Calculated properties

Q: What does MACE-MPA-0 (machine-learned potential) give for Cs4BiNbCl12 (R-3m) (remark: doubtful: it relaxed to a cell whose proportions differ from the given one's by over 8%)?
A: The atomic volume is 39.7 Å3/atom.

Task: estimate the PBE result for SnZn3Se4 (P4/mmm).
Answer: atomic volume 21.5 Å3/atom

Q: What does r2SCAN give for fcc Al (pressure: 1.5 GPa)?
A: The atomic volume is 15.6 Å3/atom.
Measurements on Al (Fm-3m) at ambient pressure find a volume of 16.60 Å³/atom (diffraction).

Task: estimate the PBEsol result for calcite-type AlBO3 (R-3c).
Answer: atomic volume 7.9 Å3/atom
In the lab, it shows a volume of 7.91 Å³/atom (diffraction).

Task: estimate the r2SCAN result for Sc4In3YN8 (Pm).
Answer: atomic volume 12.3 Å3/atom

Q: What does GFN1-xTB (tight binding) give for WMoSe4 (P-6m2) ((0001)-plane biaxial strain: -1.6%)?
A: The atomic volume is 18.8 Å3/atom.

Task: estimate the PBE result for Mg2Zn3S3Se2 (R3m).
Answer: atomic volume 22.7 Å3/atom

Task: estimate the PBEsol result for Ba2FeNbO6 (P4/mmm) ((001)-plane biaxial strain: -3%) (remark: not the ground state).
Answer: atomic volume 12.8 Å3/atom